DFT results

crystal  symmetry  case  theory  remark  result  lab value
Ti₂Ni₂GeSi(100) surface  Pmn2₁  7.3 Å thick film  optB88-vdW  -  N(E) within ~0.2 eV of EF 1.024 states/eV per atom  -
NbMoN2  P-6m2  (11-20) surface, 5.9 Å film  DFT-PBEsol  -  surface formation energy 2.04 J m⁻²  -
PtAu intermetallic  R3̄m  (101̄0)-oriented surface, 5.7 Å thick film  DFT-PBE  -  vacuum work function 5.42 eV  -
Bi₂BrI₅  -  nanosheet  PBE+D3(BJ)  doubtful  ionization energy 6.56 eV  -
bismuth aluminum oxide Bi₃AlO₆  R3  -  DFT-PBE  -  lattice parameter a 5.826 Å; cell length c 14.93 Å  -
sodium barium phosphide NaBaP  P6̄2m  -  PW91  -  formation energy per atom -0.93 eV/atom  -
SnGe4S7Se3  -  sheet  DFT-PBE  doubtful  ionization energy 5.89 eV  -
titanium nickel silicide TiNiSi₄  R3̄m  (112̄0)-oriented surface, 3.6 Å thick film  DFT-PBEsol  -  average nearest-neighbor distance 2.299 Å; geometric slab thickness excluding atomic radii 2.110 Å; minimum atomic pair distance r_min 2.235 Å  -
Be2Cd3S4Te  I-4m2  -  PBE+D3(BJ)  -  calculated smallest valence-to-conduction band gap at the same k-point 0.866 eV  -
NbAl  P-6m2  (11-20) surface, 8.8 Å film  DFT-PBE  -  vacuum work function 3.76 eV  -
BiSbSe2Te  R3m  sheet, 1 layer  DFT-HSE06  -  calculated smallest valence-to-conduction band gap at the same k-point 1.718 eV  bulk BiSbSe2Te (tetradymite solid solution, R-3m): band gap 0.3 eV (77 K, scanning tunneling spectroscopy)
Be₂Cd₄ZnHgSe₈  Cm  -  PW91  doubtful: it includes the strain energy of another functional's geometry  formation energy per atom -0.58 eV/atom  -
magnesium zinc tin oxide MgZnSn₂O₆  R3  -  HSE06@PBE  -  calculated Eg 3.76 eV  -
Al4P3As  R3m  neutral As interstitial, 48-atom cell, from the pure elements  PET-OMat-S (machine-learned potential)  -  formation energy 3.38 eV  -
HfCo₂ intermetallic  Fd3̄m  Ni atom occupying a Co lattice site, substituted fraction x = 1/16  RPBE  -  N(E) within ~0.4 eV of EF 1.209 states/eV per atom; DOS spin polarization near EF -26.97 %; maximum site-projected spin moment 0.591 μ_B  -
Ga₄AlP₂As₃(100) surface  I4̄m2  5.9 Å thick film  DFT-PBEsol  -  ionization energy 5.20 eV  -
Pd₆Pt₂GeSi₇  Pm  -  DFT-PBE  -  N(E) within ~0.4 eV of EF 0.287 states/eV per atom  -
platinum cobalt silicide PtCo₂Si₆  Immm  neutral Co vacancy defect, 36-atom host supercell, chemical potentials taken from the elemental phases  PET-OMat-S (machine-learned potential)  -  formation energy 2.84 eV  -
MgCdSe2  P3m1  -  HSE06@PBE  -  calculated widest gap in the density of states around EF 2.181 eV; calculated energy gap between occupied and unoccupied states 2.181 eV  -
zirconium hafnium carbide ZrHfC₂  P4/mmm  -  WC  -  N(E) within ~0.4 eV of EF 0.153 states/eV per atom  -
TaWSSe₃  P3m1  neutral interstitial O atom, 24-atom host supercell, chemical potentials taken from the elemental phases  DFT (LDA)  doubtful: it includes the strain energy of another functional's geometry  formation energy -1.84 eV  -
GeSi₃  R3̄m  Sb atom occupying a Ge lattice site, substituted fraction x = 1/8  MACE-MPA-0 (machine-learned potential)  -  energy of substitution 0.56 eV  -
Si₃C₂Ge(100) surface  Imm2  4.9 Å thick film  DFT-r2SCAN  doubtful: it includes the strain energy of another functional's geometry  surface formation energy 1.82 J m⁻²  -
indium scandium zinc oxide InScZnO₄  R3m  -  DFT-PBE  -  direction-averaged hole mass mh (harmonic mean) 0.844 m_e  -